{"compound": "nickel copper gold selenide NiCuAuSe", "space_group": "No. 139", "method": "r2SCAN+rVV10", "average volume per atom [Å^3/atom]": 16}
{"compound": "sodium vanadium technetium oxide NaVTcO5", "space_group": "No. 15", "method": "r2SCAN meta-GGA", "average volume per atom [Å^3/atom]": 13}
{"compound": "lead zirconium oxide Pb3ZrO5", "space_group": "No. 14", "method": "r2SCAN+rVV10", "density [g/cc]": 8.17, "decomposition energy (negative if stable) [meV per atom]": 59, "crystal binding energy relative to isolated atoms [eV/atom]": 5.34}
{"compound": "Y2Nb2O7", "space_group": "Fd-3m", "method": "r2SCAN meta-GGA", "net magnetic moment μ [μ_B/atom]": 0.0}
{"compound": "Sn3NbTe5", "space_group": "P3", "method": "r2SCAN+rVV10", "density [g/cc]": 6.46, "decomposition energy (negative if stable) [meV per atom]": 23, "crystal binding energy relative to isolated atoms [eV/atom]": 3.65, "density of states at the Fermi energy [per eV per atom]": 0.20}
{"compound": "Ta3O4N", "space_group": "No. 165", "method": "r2SCAN meta-GGA", "formation enthalpy [eV/atom]": -2.5}
{"compound": "terbium chromium bismuth telluride Tb6CrBiTe", "space_group": "No. 174", "method": "r2SCAN meta-GGA", "formation enthalpy [eV/atom]": -0.6}
{"compound": "chromium tantalum niobium sulfide CrTa8Nb7S8", "space_group": "No. 99", "method": "r2SCAN+rVV10", "K0 [GPa]": 102}
{"compound": "BeH(BH4)", "space_group": "No. 20", "method": "r2SCAN meta-GGA", "formation enthalpy [eV/atom]": -0.1}
{"compound": "Co-Rh-Be-Al compound Co2Rh3Be2Al2", "space_group": "No. 139", "method": "r2SCAN meta-GGA", "formation enthalpy [eV/atom]": -0.7}
{"compound": "wurtzite beryllium oxide", "method": "r2SCAN+rVV10", "formation enthalpy [eV/atom]": -3.0, "experiment": "formation enthalpy = -610.9 kJ/mol (hexagonal, 293 K)"}
{"compound": "Au-Ag-Ga compound Au2AgGa", "space_group": "No. 26", "method": "DFT (PBEsol)", "average volume per atom [Å^3/atom]": 17}
{"compound": "barium magnesium molybdenum oxide BaMgMoO5", "space_group": "No. 2", "method": "r2SCAN meta-GGA", "formation enthalpy [eV/atom]": -2.6}
{"compound": "K3OsNb2O6(BO3)2", "space_group": "No. 25", "method": "r2SCAN meta-GGA", "average volume per atom [Å^3/atom]": 13}
{"compound": "strontium copper oxide SrCu3O4", "space_group": "No. 65", "method": "r2SCAN+U", "largest local moment [Bohr magnetons]": 0.63, "magnetization [T]": 0.00}
{"compound": "PdScAlTe5", "space_group": "P-3m1", "method": "r2SCAN+rVV10", "average volume per atom [Å^3/atom]": 28}
{"compound": "barium vanadium carbide BaVC", "space_group": "No. 129", "method": "r2SCAN meta-GGA", "net magnetic moment μ [μ_B/atom]": 0.0}
{"compound": "Fe-Rh-Bi compound FeRh11Bi36", "space_group": "No. 147", "method": "r2SCAN+rVV10", "remark": "the magnetic order is undecided", "largest local moment [Bohr magnetons]": 1.94, "magnetization [T]": 0.01, "magnitude of the spin polarisation P at the Fermi energy [%]": 21, "ferromagnetic stabilization energy relative to the lowest competing magnetic order [meV per magnetic atom]": -1}
{"compound": "Al2Se3", "space_group": "Cmc21", "system": "no spin", "method": "r2SCAN+rVV10", "average volume per atom [Å^3/atom]": 25, "experiment": "Al2Se3 (Cc): volume = 24.63 Å³/atom (diffraction)"}
{"compound": "silver manganese iron oxide AgMnFeO4", "space_group": "No. 13", "method": "r2SCAN+U", "net magnetic moment μ [μ_B/atom]": 0.0}
{"compound": "V-Pd compound VPd2", "space_group": "No. 15", "method": "r2SCAN meta-GGA", "formation enthalpy [eV/atom]": -0.3}
{"compound": "cementite-type tricobalt carbide", "method": "r2SCAN meta-GGA", "remark": "not an altermagnet", "spin polarisation of the current along its most favourable direction [%]": 0.00, "max. AM spin splitting [eV]": 0.00, "average AM spin splitting [eV]": 0.000}
{"compound": "V6SiN7", "space_group": "R-3m", "method": "r2SCAN meta-GGA", "modulus of elasticity in shear [GPa]": 241, "E-modulus [GPa]": 584}
{"compound": "Mg3B2N4", "space_group": "P21/m", "method": "r2SCAN meta-GGA", "average volume per atom [Å^3/atom]": 12}
{"compound": "scandium boride Sc2B", "space_group": "No. 194", "method": "r2SCAN meta-GGA", "density [g/cc]": 3.23, "decomposition energy (negative if stable) [meV per atom]": 19, "crystal binding energy relative to isolated atoms [eV/atom]": 5.18, "density of states at the Fermi energy [per eV per atom]": 0.53}
{"compound": "LiNiPO4 (lithium nickel phosphate)", "space_group": "No. 62", "method": "HSE06 hybrid DFT", "largest local moment [Bohr magnetons]": 1.74, "magnetization [T]": 0.00, "ferromagnetic stabilization energy relative to the lowest competing magnetic order [meV per magnetic atom]": -7, "experiment": "ordered moment = 2.2 μB (olivine, for Ni)"}
{"compound": "W2SiO6", "space_group": "P21", "method": "r2SCAN meta-GGA", "net magnetic moment μ [μ_B/atom]": 0.0}
{"compound": "calcium yttrium oxide Ca2Y2O5", "space_group": "No. 12", "method": "r2SCAN meta-GGA", "density [g/cc]": 4.05, "crystal binding energy relative to isolated atoms [eV/atom]": 6.40}
{"compound": "Zr-Ta-Mn compound Zr2Ta8Mn9", "space_group": "No. 139", "method": "r2SCAN meta-GGA", "density [g/cc]": 12.17, "decomposition energy (negative if stable) [meV per atom]": 41, "crystal binding energy relative to isolated atoms [eV/atom]": 5.56, "density of states at the Fermi energy [per eV per atom]": 0.38}
{"compound": "strontium silver gallium selenide SrAg3GaSe4", "space_group": "No. 111", "method": "r2SCAN meta-GGA", "density [g/cc]": 6.20, "decomposition energy (negative if stable) [meV per atom]": 52, "crystal binding energy relative to isolated atoms [eV/atom]": 3.36, "density of states at the Fermi energy [per eV per atom]": 0.01}
{"compound": "manganese cobalt silicide Mn2CoSi3", "space_group": "No. 193", "method": "r2SCAN meta-GGA", "net magnetic moment μ [μ_B/atom]": 0.0}
{"compound": "NiHfTe", "space_group": "P4/nmm", "method": "r2SCAN+rVV10", "average volume per atom [Å^3/atom]": 21}